Computed values

Calculations on K₃NaFeCl₆ in C2/m with r2SCAN+U+rVV10 yield a formation enthalpy of -1.84 eV/atom.
With r2SCAN, we obtain for CoFeSeS₃ in Pm (no spin) a density ρ of 5.52 g/cm³, a cohesive energy per atom of 3.82 eV/atom and a DOS at EF of 0.702 per eV per atom.
Calculations on KCuMoS₄ in I4̄ with r2SCAN+rVV10 yield a net magnetization of 0.00 μ_B/atom.
With r2SCAN+D4, we obtain for tellurium disulfide in Pbca a calculated energy band gap of 1.38 eV.
Calculations on Cu₅Fe₃Se₆Cl₂ in I4̄3m with r2SCAN yield a largest atomic magnetic moment of 3.41 μB, a magnetization of 0.00 T and an energy gain of the FM state over the most stable alternative spin configuration of -364 meV per magnetic atom.
With r2SCAN+rVV10, we obtain for SnTeS4 in P-3m1 a net magnetization of 0.00 μ_B/atom.
With r2SCAN, we obtain for La₄Al₅Si₃H₄ in Pmm2 a volume of 17.7 A^3/atom.
Calculations on (AsCl₃)(AsOCl₃) in P1̄ with r2SCAN+rVV10 yield a net magnetization of 0.00 μ_B/atom.
With r2SCAN+rVV10, we obtain for wurtzite-stannite Cu₂MnSiSe₄ a net magnetization of 0.00 μ_B/atom.
Calculations on NaMg₂PS in P3m1 with r2SCAN yield a formation enthalpy of -1.12 eV/atom.
With r2SCAN+rVV10, we obtain for KPrI₆ in P2/m (remark: 4f moments left out) a net magnetization of 0.00 μ_B/atom.
Calculations on Si3N4 in R3c with PBE yield a formation enthalpy of -0.91 eV/atom. Experimentally, Si3N4 (P63) has a formation enthalpy of -828 kJ/mol (powder, 298.15 K, fluorine combustion calorimetry).
With r2SCAN+U+rVV10, we obtain for Fe(OH)₃·H₂O in Pc a largest atomic magnetic moment of 4.00 μB, a magnetization of 0.00 T and an energy gain of the FM state over the most stable alternative spin configuration of -95 meV per magnetic atom.
With r2SCAN+rVV10, we obtain for LiTlO₂ in I4₁/amd a formation enthalpy of -1.29 eV/atom.
With AFQMC on cohesion (against r2SCAN), we obtain for KCuH₂ in C2/c a change in cohesive energy on going from DFT to auxiliary-field QMC of -0.09 eV/atom.
With r2SCAN, we obtain for defect chalcopyrite mercury gallium selenide a volume of 26.1 A^3/atom.